DFT results

formula	space group	method	remark	result	measured
IrPt3	P4/mmm	GGA-PBEsol	-	density 21.82 g/cm³; mean distance to the nearest neighbour 2.725 Å; lattice constant a 2.759 Å; lattice constant c 7.772 Å; mean distance from the Ir site to its 12 nearest neighbours 2.729 Å	-
Mg1 Te1	Pmmn, No. 59	r²SCAN	-	density 3.509 g/cm³; mean distance to the nearest neighbour 2.783 Å; lattice constant a 4.557 Å; lattice constant b 14.06 Å; lattice constant c 6.735 Å; mean distance from the Te site to its 4 nearest neighbours 2.797 Å	Mg1 Te1 (wurtzite, P63mc): density 3.85 g/cm³
NaTl2GaF6	P-3m1	r²SCAN	-	density 5.743 g/cm³; mean distance to the nearest neighbour 2.121 Å; lattice constant a 6.000 Å; lattice constant c 5.708 Å; mean distance from the Na site to its 6 nearest neighbours 2.316 Å	-
orthorhombic ZnSnN2	Pna21, No. 33	HSE06	-	density 6.540 g/cm³; mean distance to the nearest neighbour 2.052 Å; lattice constant a 5.847 Å; lattice constant b 6.741 Å; lattice constant c 5.465 Å; mean distance from Sn to its 4 nearest neighbours 2.058 Å	ZnSnN2 (Pna21): a = 5.954 Å (film, synchrotron XRD, on the paper's own axes)
S2 Se6 Te2 Ti5	P3m1, No. 156	rVV10	-	density 4.952 g/cm³; mean distance to the nearest neighbour 2.573 Å; lattice constant a 3.592 Å; lattice constant c 30.99 Å; mean distance from the Ti site to its first shell of neighbours 2.576 Å	-
Ti3Ag	P63/mmc	r²SCAN	-	density 6.126 g/cm³; mean distance to the nearest neighbour 2.827 Å; lattice constant a 5.689 Å; lattice constant c 4.864 Å; mean distance from Ti to its 12 nearest neighbours 2.891 Å; mean distance from Ag to its 12 nearest neighbours 2.886 Å	-
Mg1 Mo1 Zr2	P4/mmm, No. 123	r²SCAN	-	density 6.092 g/cm³; mean distance to the nearest neighbour 2.934 Å; lattice constant a 3.440 Å; lattice constant c 6.972 Å; mean distance from the Mg site to its 14 nearest neighbours 3.267 Å	-
Ag2 Al1 Ca3	Cmmm, No. 65	r²SCAN	-	density 3.976 g/cm³; mean distance to the nearest neighbour 3.160 Å; lattice constant a 5.273 Å; lattice constant b 15.78 Å; lattice constant c 3.643 Å; mean distance from the Al site to its 8 nearest neighbours 3.217 Å	-
Cd1 Na2 S4 Sn1	I-4, No. 82	r²SCAN	-	density 3.149 g/cm³; mean distance to the nearest neighbour 2.514 Å; lattice constant a 6.446 Å; lattice constant c 10.29 Å; mean distance from Na to its 4 nearest neighbours 2.779 Å	-
Cd3 O2 S2 Zn1	C2, No. 5	HSE06	-	density 5.462 g/cm³; mean distance to the nearest neighbour 2.165 Å; lattice constant a 11.62 Å; lattice constant b 5.406 Å; lattice constant c 5.334 Å; β of the conventional cell 115.1 °	-
Co10 Nb1 Ta1	C2/m, No. 12	r²SCAN	-	density 10.23 g/cm³; mean distance to the nearest neighbour 2.458 Å; lattice constant a 7.124 Å; lattice constant b 7.147 Å; lattice constant c 5.785 Å; β of the conventional cell 107.9 °	-
Ga2 In2 Lu1 N5	Imm2, No. 44	r²SCAN	-	density 7.287 g/cm³; mean distance to the nearest neighbour 2.056 Å; lattice constant a 3.402 Å; lattice constant b 3.409 Å; lattice constant c 24.13 Å; mean distance from the Lu site to its 4 nearest neighbours 2.164 Å	-
HgHfPd	P4/nmm	r²SCAN	-	density 13.87 g/cm³; mean distance to the nearest neighbour 2.839 Å; lattice constant a 3.400 Å	-
S4 Te2 Ti3	P-3m1, No. 164	rVV10	-	density 4.352 g/cm³; mean distance to the nearest neighbour 2.523 Å; lattice constant a 3.554 Å; lattice constant c 18.39 Å; mean distance from the Ti site to its first shell of neighbours 2.442 Å	-
Cu1 Pt2 Sc1	I4/mmm, No. 139	r²SCAN	-	density 13.59 g/cm³; mean distance to the nearest neighbour 2.754 Å; lattice constant a 4.028 Å; lattice constant c 7.512 Å; mean distance from the Sc site to its 12 nearest neighbours 2.785 Å	-
ScBi3Se2Te4	Pm	r²SCAN+D3(BJ)	-	density 6.986 g/cm³; mean distance to the nearest neighbour 2.897 Å; lattice constant a 7.417 Å; lattice constant b 4.207 Å; lattice constant c 10.52 Å; β of the conventional cell 104.0 °	-
Cl1 F1 Rb1	I4/mmm, No. 139	HSE06	-	density 3.010 g/cm³; mean distance to the nearest neighbour 2.430 Å; lattice constant a 4.020 Å; mean distance from the Rb site to its 5 nearest neighbours 2.838 Å	-
CoPd	P4/mmm	GGA-PBEsol	not the ground state	density 10.71 g/cm³; mean distance to the nearest neighbour 2.567 Å; lattice constant a 3.106 Å; lattice constant c 2.658 Å; mean distance from the Co site to its 14 nearest neighbours 2.734 Å	-
Si2SSe3	C2	r²SCAN	-	density 3.534 g/cm³; mean distance to the nearest neighbour 2.217 Å; lattice constant a 10.62 Å; lattice constant b 5.865 Å; lattice constant c 5.767 Å; β of the conventional cell 121.7 °	-
Au1 Hf1 In1	P4/nmm, No. 129	r²SCAN	-	density 12.86 g/cm³; mean distance to the nearest neighbour 2.920 Å; lattice constant a 3.458 Å; lattice constant c 10.59 Å; shortest distance from Au to another atom 2.858 Å	-
K1 S2 Sc1	R-3m, No. 166	r²SCAN	-	density 2.668 g/cm³; mean distance to the nearest neighbour 2.749 Å; lattice constant a 3.831 Å; lattice constant c 21.77 Å; mean distance from the K site to its 6 nearest neighbours 3.138 Å	a = 3.811 Å (single crystal, single-crystal X-ray diffraction)
C2 Hf2 V1	R-3m, No. 166	r²SCAN	-	density 10.83 g/cm³; mean distance to the nearest neighbour 2.184 Å; lattice constant a 3.184 Å; lattice constant c 22.63 Å; mean distance from the Hf site to its 3 nearest neighbours 2.199 Å	-
Ir3 Ti1	P63/mmc, No. 194	r²SCAN	-	density 18.10 g/cm³; mean distance to the nearest neighbour 2.708 Å; lattice constant a 5.486 Å; lattice constant c 4.398 Å; mean distance from the Ir site to its 12 nearest neighbours 2.726 Å	-
Cs1 Mg1 Sb1	P4/nmm, No. 129	r²SCAN	-	density 4.204 g/cm³; mean distance to the nearest neighbour 3.243 Å; lattice constant a 4.945 Å; lattice constant c 9.014 Å; mean distance from the Cs site to its 9 nearest neighbours 3.979 Å	-
F2 Mg1	Pa-3, No. 205	r²SCAN	-	density 3.479 g/cm³; mean distance to the nearest neighbour 2.009 Å; lattice constant a 4.918 Å; shortest distance from Mg to another atom 2.009 Å	F2 Mg1 (sellaite, P42/mnm): density 3.1 g/cm³
Al1 Mo1	Pm-3m, No. 221	r²SCAN	-	density 6.782 g/cm³; mean distance to the nearest neighbour 2.694 Å; lattice constant a 3.111 Å; mean distance from the Al site to its 8 nearest neighbours 2.694 Å	-
Ga3 N4 Y1	I-42m, No. 121	r²SCAN	-	density 5.716 g/cm³; mean distance to the nearest neighbour 1.995 Å; lattice constant a 4.738 Å; lattice constant c 9.167 Å; mean distance from the Y site to its 4 nearest neighbours 2.219 Å	-
Br1 Fe1 Na1 O6	P312, No. 149	HSE06	-	density 4.034 g/cm³; mean distance to the nearest neighbour 1.853 Å; lattice constant a 4.804 Å; lattice constant c 5.247 Å; mean distance from the Br site to its 6 nearest neighbours 1.770 Å	-
Pd3 Se5 W1	R3, No. 146	GGA-PBEsol	-	density 9.060 g/cm³; mean distance to the nearest neighbour 2.476 Å; lattice constant a 6.575 Å; lattice constant c 13.19 Å; mean distance from the W site to its 3 nearest neighbours 2.402 Å	-
In1 S6 Sc3 Tl2	C2/m, No. 12	r²SCAN	-	density 5.099 g/cm³; mean distance to the nearest neighbour 2.743 Å; lattice constant a 6.552 Å; lattice constant b 11.35 Å; lattice constant c 7.767 Å; β of the conventional cell 106.3 °	-
MgCl2	I-42d	GGA-PBEsol	-	density 1.709 g/cm³; mean distance to the nearest neighbour 2.347 Å	MgCl2 (hexagonal, R-3m): density 2.333 g/cm³ (calculated from X-ray cell)
Hf5InN4	Pm	rVV10	-	density 12.07 g/cm³; mean distance to the nearest neighbour 2.280 Å; lattice constant a 5.580 Å; lattice constant b 3.249 Å; lattice constant c 8.302 Å; β of the conventional cell 103.6 °	-